Within rVV10, carbon dioxide-III (at 6 GPa) is found to have a cell volume per atom of 11 Å³ per atom. In experiments on CO2 (Pa-3) at ambient pressure, the volume is 14.82 Å³/atom (150 K, diffraction).
Within MACE-MPA-0+D3(BJ) (machine-learned potential), MgIn$_2$SiN$_4$ in I$\bar{4}$2m is found to have a cell volume per atom of 13 Å³ per atom.